r2SCAN run on potassium vanadium oxide (KV₃O₇) (No. 12) finished: volumetric mass density = 3.56 g cm⁻³, formation energy ΔEcp relative to the most competing phases = 1 meV per atom, E_coh per atom = 5.75 eV per atom
HSE06 with spin-orbit coupling where it matters, at 300 K run on silver aluminum tin selenide (AgAlSnSe₄) (No. 82) finished: n-type DOS effective mass md* at the HSE06 level = 0.22 m_0
Boltzmann equation in the hybrid HSE06 run on Y₂SiTe (No. 166) finished: κC/(κP + κC) at 300 K (phonon BTE, HSE06) = 0.48 %, mean relative phonon linewidth at 300 K (HSE06) = 0.5 %
r2SCAN run on hafnium titanium nitride (HfTi₂N) (No. 12), (131̄) surface plane finished: surface energy σ = 2.0 J/m2
r²SCAN+rVV10 run on TiTc2Sb (Fm-3m) finished: hyperbolic bandwidth = 0.00 eV, CIELAB chroma C*ab = 5, lightness index L* = 79, a* (CIE 1976 L*a*b*) = 1, b* = -5, plasma energy (minimum over polarisation directions) = 4.29 eV
r²SCAN+rVV10 with independent particles and HSE06's gap, at long wavelengths run on GeSiS4 (I-4) finished: long-wavelength birefringence in the independent-particle approximation = 0.060, n(0) (IPA) = 2.33
r2SCAN run on Hf₃GeN₂ (No. 194) finished: bulk modulus = 207 GPa
derived from AMSET without the carriers' screening of phonons (r²SCAN's bands fitted to HSE06's, with spin-orbit coupling), and from the phonons' Boltzmann equation (r²SCAN+rVV10) run on rubidium yttrium telluride (RbYTe₂) (No. 194) finished: maximum n-type thermoelectric figure of merit at 900 K (κL scaled from 300 K) = 0.8
r2SCAN run on Tl-In compound Tl₂In₁₇ (No. 166) finished: magnetic moment = 0.0 μB/atom
r2SCAN run on rock-salt SnTe (Fm-3m) finished: TDDFT reflectance at 58.4 nm = 1.4 %, TDDFT reflectance at 30.4 nm = 0.09 %, 1/α at 58.4 nm (TDDFT) = 54.4 nm, 1/α at 30.4 nm (TDDFT) = 40.8 nm
a fit to the RPA's screening (on r²SCAN's bands) run on cadmium zinc telluride (CdZn₂Te₃) (No. 9) finished: range-separation parameter of the model dielectric function = 1.15 Å⁻¹
r2SCAN run on manganese cobalt silicide (MnCo₆Si) (No. 38), (122) surface plane finished: surface energy σ = 2.2 J/m2
r2SCAN run on silver bismuth fluoride (Ag₆BiF₁₂) (No. 148), (213̄1) surface plane finished: surface energy σ = 0.3 J/m2
r²SCAN+rVV10 run on YBiSn2O7 (Imma) finished: volume per atom = 13 Å³ per atom
r2SCAN run on double perovskite Ba₂MgWO₆ finished: calculated band gap = 3.3 eV
Boltzmann equation in the hybrid HSE06 run on CuMgP2O7 (P21/c), temperature: 300 (remark: without scattering by spins) finished: κl,avg (HSE06, T = 300 K) = 3.54 W/mK, smallest eigenvalue of κ_lat (HSE06, phonon BTE, T = 300 K) = 2.00 W/mK, max-to-min anisotropy ratio of the phonon thermal conductivity at 300 K from HSE06 BTE calculations = 2.51
r2SCAN run on Ca3Al2N4 (C2/c) finished: lattice thermal conductivity along the most conductive direction at 300 K (BTE, r2SCAN) = 6.64 W/mK
r2SCAN run on tungsten aluminum boride (W₂AlB₂) (No. 127), (110) surface plane finished: surface energy σ = 2.7 J/m2
HSE06 with independent particles, at long wavelengths run on Sr2VO4 (Fd-3m) finished: long-wavelength birefringence in the independent-particle approximation with HSE06 bands = 0.001, independent-particle refractive index n(λ → ∞) from the HSE06 band structure = 1.88
Ziman's formula (on r²SCAN's electron-phonon coupling, with PBEsol's spin-orbit correction) run on Mg2Tl (P-62m) finished: temperature coefficient of the phonon-limited resistivity at 300 K (r2SCAN, with any spin-orbit correction) = 0.347 % per K
r2SCAN run on FeB-type TiSi (Pnma) finished: fraction of the positive contribution to thermal expansion canceled by modes with negative Grüneisen parameters at 300 K (r2SCAN) = 0.00 %, fully quasi-harmonic mean linear thermal expansivity at T = 300 K computed with r2SCAN = 8.3 10⁻⁶/K; vs measured: linear thermal expansion coefficient = 8.82 10⁻⁶/K (orthorhombic)
r²SCAN, with independent particles run on barium magnesium silicide (BaMgSi) (No. 129) finished: imaginary part of the film's refractive index at 365 nm = 2.95, n_film(365 nm) = 2.75
HSE06 run on Sc₄GeTe₄ (No. 76) finished: calculated band gap = 0.0 eV
r²SCAN, of the electrons alone, at long wavelengths run on Na₂Ge(OH)₆ (No. 148) finished: n_max − n_min = 0.038, optical index n = 1.601
PBEsol run on Ti-Nb-Sn compound Ti₂NbSn (No. 63), (110) surface plane finished: work function φ = 4.2 eV
HSE06 run on PbGa2O4 (Ama2), temperature: 300 finished: largest principal value of the lattice thermal conductivity tensor at 300 K (HSE06, phonon BTE) = 1.11 W/mK, HSE06-BTE average κ_lat at 300 K with no isotope scattering = 0.99 W/mK, fraction of the scattering of heat-carrying phonons arising from four-phonon (4ph) processes in an HSE06 Boltzmann transport calculation at 300 K = 33.9 %, HSE06 BTE mean free path Λ50 at 50% thermal conductivity accumulation at 300 K = 1.3 nm, a-axis lattice thermal conductivity at 300 K (BTE, HSE06) = 1.00 W/mK, κ_lat along the b axis at 300 K from the phonon Boltzmann equation in HSE06 = 1.11 W/mK
HSE06 run on Ruddlesden-Popper Sr₂TiO₄ (No. 139) finished: magnetic moment = 0.0 μB/atom
r2SCAN run on hexagonal close-packed Zn finished: volume per atom = 14 Å³ per atom; vs measured: volume = 15.21 Å³/atom (diffraction)
r2SCAN run on yttrium zirconium nitride (YZr₄N₅) (No. 87), (001) surface plane finished: work function φ = 1.9 eV
G0W0 from r²SCAN run on scandium indium telluride (ScInTe₃) (No. 36), start: r²SCAN, carriers: electrons finished: smallest principal electron effective mass (G₀W₀) = 0.20 m_0, assured electron DOS mass mde from one-shot GW = 2.12 m_0, Nv*K* (electrons, G_0W_0) = 9.4, assured n-type complexity factor calculated with G0W0 = 9.4
HSE06 run on CoC₆N₆H₃ (No. 162) finished: calculated minimum direct band gap = 6.77 eV
HSE06 run on Ti₂Si₂O₇ (No. 12) finished: calculated minimum direct band gap = 3.20 eV